Calculated properties

## palladium disulfide (Pbca)
PBE+D3(BJ) results
atomic volume: 18 Å3/atom
expt.: volume = 18.99 Å³/atom (diffraction)

## ordered Sn₀.₅Ge₀.₅Se₂ (P-3m1)
PET-OMat-S (machine-learned potential) results
remark: doubtful: it includes the strain energy of another functional's geometry
formation energy from the elements: -0.2 eV atom⁻¹

## β-diindium triselenide (R-3m)
r2SCAN+rVV10 results
remark: doubtful: it includes the strain energy of another functional's geometry
formation energy from the elements: -0.6 eV atom⁻¹
expt.: In2Se3 (phase not stated): formation enthalpy = -345.6 kJ/mol, or -0.7164 eV/atom (298 K)

## calcium zinc nitride Ca₂ZnN₂ (I4/mmm), (001) plane strained biaxially by +1.6%
GGA-PBE results
remark: doubtful
average electron effective mass: 1.33 m_e

## BSbO4 (I41/amd)
r2SCAN meta-GGA results
average electron effective mass: 0.29 m_e

## CuC₂N₂S₂ (P-1), (010) plane strained biaxially by +1%
PBE+D3(BJ) results
atomic volume: 17 Å3/atom
expt.: unstrained CuC2N2S2 (P-1): volume = 17.25 Å³/atom (300 K, diffraction)

## BaSr2Zr3O9 (P4/mmm)
DFT-LDA results
calculated Eg^dir: 3.454 eV

## In3SbAs2 (P3m1)
WC results
calculated band gap: 0.0 eV

## Zr₂Si₄C₅ (R-3m)
r2SCAN meta-GGA results
remark: doubtful: it includes the strain energy of another functional's geometry
formation energy from the elements: -0.3 eV atom⁻¹

## ordered SnS₁.₅Se₀.₅ (Pmc2₁), +1.2% strain applied along the [010] axis
SevenNet-l3i5+D3(BJ) (machine-learned potential) results
strain energy: 0.943 meV per atom
σ_uniaxial (tensile > 0): 1.030 GPa

## MgAl2CGe (P3m1), at 6 GPa
GGA-PBEsol results
atomic volume: 14 Å3/atom

## HgIn intermetallic (R-3m), (0001) plane strained biaxially by -1.2%
GGA-PBEsol results
remark: without LO-TO splitting
highest-frequency Γ mode without LO–TO splitting: 132 cm-1

## ordered In₀.₅Ga₀.₅Se₀.₅Te₀.₅ (P-6m2)
r2SCAN+D4 results
remark: doubtful: it includes the strain energy of another functional's geometry
formation energy from the elements: -0.5 eV atom⁻¹

## tungsten titanium oxide WTi₃O₈ (C2/m), (001) plane strained biaxially by -1%
DFT-LDA results
remark: doubtful
strain energy: 1.688 meV per atom
mean in-plane stress (negative in compression): -2.619 GPa

## Pb₃BPO₃ (P6₃/mmc)
SevenNet-0 (machine-learned potential) results
softest optical mode frequency at q = 0 (negative if unstable): -35.02 cm-1

## ZrN (P-6m2)
GGA-PBEsol results
atomic volume: 12 Å3/atom
expt.: ZrN (Fm-3m): volume = 11.99 Å³/atom (diffraction)

## Pt2Mo-type VNi2 (Immm)
MEAM (force field) results
remark: doubtful: it relaxed to a cell whose proportions differ from the given one's by over 8%
atomic volume: 12 Å3/atom
expt.: volume = 11.57 Å³/atom (diffraction)

## ordered W₀.₅Mo₀.₅Si₂ (C2/m), [001], [010] shear strain component = +4.5%
DFT-LDA results
calculated band gap: 0.0 eV

## molybdenum(VI) oxide, sheet, -0.5% in-plane uniaxial strain perpendicular to the shortest lattice vector
GGA-PBE results
cell parameter a: 3.682 Å
b lattice parameter: 3.910 Å
mean nearest-neighbor separation: 1.767 Å
thickness d from the bottommost to the topmost atom: 6.396 Å
shortest Mo–neighbor distance in the first coordination shell: 1.680 Å
d_max from Mo to its first coordination shell: 2.173 Å

## cobalt zinc oxide CoZnO₂ (P3m1), (0001) plane strained biaxially by +0.75%
GGA-PBE results
remark: not the ground state
atomic volume: 12 Å3/atom

## B2 CoFe, biaxially strained by +2% in the (001) plane, cell otherwise fixed
GGA-PBE results
total magnetic moment per atom: 2.3 Bohr magnetons per atom
expt.: unstrained CoFe (Pm-3m): saturation moment per atom = 2.4 μB (nearly complete atomic order)

## ordered GeS₀.₅Se₀.₅ (R-3m)
GGA-PBEsol results
atomic volume: 20 Å3/atom

## Ti₃SiO₈ (P2/m)
GGA-PBE results
atomic volume: 10 Å3/atom

## CdNiSi₂O₆ (C2/c)
PET-OMat-S (machine-learned potential) results
softest optical mode frequency at q = 0 (negative if unstable): 65.68 cm-1

## Cu3Au-type PaIr₃, (001) plane strained biaxially by +1.2%
r2SCAN+SOC results
calculated band gap: 0.0 eV

## ordered K₀.₅Na₀.₅AlTe₂ (I422), +3% strain applied along the [001] axis
GW (G₀W₀@PBE) results
calculated band gap: 2.4 eV

## magnesium lead sulfide MgPbS₂ (Pmmn), +1% strain applied along the [100] axis
GGA-PBEsol results
calculated Eg^dir: 1.477 eV

## barium yttrium copper oxide BaYCu₂O₅ (P4/mmm), (001) plane strained biaxially by -0.75%
r2SCAN meta-GGA results
D(E) averaged from about 0.2 eV below to about 0.2 eV above EF: 0.451 states/eV per atom
mean in-plane stress (negative in compression): -2.704 GPa

## ordered In₀.₅Ga₀.₅AlO₃ (R3), (0001) plane strained biaxially by +0.75%
GGA-PBEsol results
atomic volume: 10 Å3/atom

## nickel(II) oxide, sheet, -1.2% in-plane uniaxial strain perpendicular to the shortest lattice vector
RPBE results
D(E) averaged from about 0.2 eV below to about 0.2 eV above EF: 0.621 states/eV per atom
spin polarisation near the Fermi level: -48.77 %
largest local magnetic moment (spin contribution): 1.017 μ_B
strain energy: 1.483 meV per atom
2D uniaxial stress σ (positive in tension): -1.150 N/m

## ordered In₀.₅Ga₀.₅P₀.₅As₀.₅ (R3m), (0001) plane strained biaxially by -2.4%
GFN1-xTB (tight binding) results
strain energy: 10.58 meV per atom
mean in-plane stress (negative in compression): -2.989 GPa

## tin(IV) selenide (Pa-3)
GGA-PBE results
ρ: 5.884 g/cc
mean nearest-neighbor separation: 2.781 Å
cell parameter a: 6.784 Å
avg. NN distance at the Se site (3 neighbors): 2.781 Å
expt.: SnSe2 (trigonal, P-3m1): density = 6.01 g/cm³